First-principles data

| Formula | Symmetry | Case | observed | Method | Remark | Result |
|---|---|---|---|---|---|---|
| PtMoTe<sub>4</sub> | - | freestanding sheet | - | DFT-PBE | doubtful | work function Φ 4.34 eV |
| KLuS2 | R-3m | - | volume = 24.61 Å³/atom (301 K, diffraction) | PBE+D3 | - | cell volume per atom 24.4 A^3/atom |